Computed values

Y3Ru2Ni (P4/mmm), +2% biaxial strain in the (110) plane by DFT-r2SCAN → lattice constant a 3.407 angstrom, c-axis length 10.25 angstrom, mass density 7.367 g/cm^3, mean NN distance 2.897 angstrom, shortest center-to-vertex distance in the Y coordination polyhedron 2.877 angstrom, first-shell Y bond distance (max.) 3.023 angstrom
F (I4/m) by r2SCAN+D3(BJ) (remark: doubtful) → lattice constant a 9.087 angstrom, c-axis length 3.062 angstrom, mass density 1.997 g/cm^3, mean NN distance 1.400 angstrom, shortest center-to-vertex distance in the F coordination polyhedron 1.400 angstrom, first-shell F bond distance (max.) 1.400 angstrom; vs measured: F2 (solid): density 1.9 g/cm³
Ge7C (Amm2), under biaxial strain of -1.6% in the (001) plane by DFT-r2SCAN → lattice constant a 3.773 angstrom, lattice constant b 7.543 angstrom, c-axis length 11.00 angstrom, mass density 5.520 g/cm^3, mean NN distance 2.226 angstrom, shortest center-to-vertex distance in the C coordination polyhedron 2.073 angstrom
Ga6Se5S (P3m1), +2.4% uniaxial strain along [1-100] by r2SCAN+D3(BJ) → lattice constant a 3.790 angstrom, c-axis length 23.81 angstrom, mass density 4.810 g/cm^3, mean NN distance 2.431 angstrom, shortest center-to-vertex distance in the Ga coordination polyhedron 2.375 angstrom, first-shell Ga bond distance (max.) 2.470 angstrom
Cu2HgSiSeS2Te (Cm), uniaxially strained by -1% along [100] by DFT-HSE06 → lattice constant a 8.093 angstrom, lattice constant b 8.064 angstrom, c-axis length 6.757 angstrom, mass density 5.812 g/cm^3, mean NN distance 2.313 angstrom, shortest center-to-vertex distance in the Se coordination polyhedron 2.293 angstrom
CoIr3Sb4Te4 (R3) by DFT-HSE06 → lattice constant a 8.996 angstrom, c-axis length 11.04 angstrom, mass density 10.51 g/cm^3, mean NN distance 2.608 angstrom
ordered Hf0.75Ti0.25P (P3m1), pressurized to 2.5 GPa by DFT-r2SCAN → lattice constant a 3.607 angstrom, c-axis length 12.13 angstrom, mass density 8.593 g/cm^3, mean NN distance 2.536 angstrom, shortest center-to-vertex distance in the Ti coordination polyhedron 2.440 angstrom, first-shell Ti bond distance (max.) 2.588 angstrom
CoNi2Ag (R-3m) by DFT-r2SCAN → lattice constant a 2.596 angstrom, c-axis length 25.42 angstrom, mass density 9.544 g/cm^3, mean NN distance 2.484 angstrom
SrMgAu2Ga2 (P-3m1) by DFT-r2SCAN → lattice constant a 4.454 angstrom, c-axis length 7.486 angstrom, mass density 8.334 g/cm^3, mean NN distance 2.773 angstrom
RbPtO6Cl (P312) by DFT-r2SCAN → lattice constant a 4.896 angstrom, c-axis length 6.347 angstrom, mass density 5.193 g/cm^3, mean NN distance 1.867 angstrom, shortest center-to-vertex distance in the Pt coordination polyhedron 1.985 angstrom, first-shell Pt bond distance (max.) 1.985 angstrom
LaPtBr (P-3m1) by r2SCAN+D3(BJ) → lattice constant a 4.322 angstrom, c-axis length 10.87 angstrom, mass density 7.819 g/cm^3, mean NN distance 2.916 angstrom, average distance from Br to its 3 nearest neighbors 3.119 angstrom
In4PAs3 (Amm2) by DFT-r2SCAN → lattice constant a 4.285 angstrom, lattice constant b 8.568 angstrom, c-axis length 12.11 angstrom, mass density 5.343 g/cm^3, mean NN distance 2.604 angstrom
CaGeO3 perovskite (Pnma), uniaxially strained by +0.5% along [001] by DFT-r2SCAN → lattice constant a 5.280 angstrom, lattice constant b 7.435 angstrom, c-axis length 5.287 angstrom, mass density 5.142 g/cm^3, mean NN distance 1.984 angstrom, shortest center-to-vertex distance in the O coordination polyhedron 1.894 angstrom; vs measured: CaGeO3 (Pnma): a = 5.27 Å (single crystal, 295 K, single-crystal XRD, on the paper's own axes); unstrained CaGeO3 (perovskite, Pnma): density 5.17 g/cm³
BeS (P4_2/mnm), uniaxially strained by -0.5% along [001] by DFT-r2SCAN → lattice constant a 5.920 angstrom, c-axis length 3.445 angstrom, mass density 2.260 g/cm^3, mean NN distance 2.084 angstrom, shortest center-to-vertex distance in the Be coordination polyhedron 2.084 angstrom, first-shell Be bond distance (max.) 2.135 angstrom; vs measured: unstrained BeS (ZnS type, F-43m): density 2.36 g/cm³
TiAs2S6 (R3), under biaxial strain of -0.75% in the (0001) plane by HSE06+D3 → lattice constant a 6.143 angstrom, c-axis length 19.90 angstrom, mass density 2.988 g/cm^3, mean NN distance 2.189 angstrom, shortest center-to-vertex distance in the As coordination polyhedron 2.157 angstrom, first-shell As bond distance (max.) 2.345 angstrom
Sc2Se (P6_3/mmc) by DFT-r2SCAN → lattice constant a 3.593 angstrom, c-axis length 12.28 angstrom, mass density 4.085 g/cm^3, mean NN distance 2.736 angstrom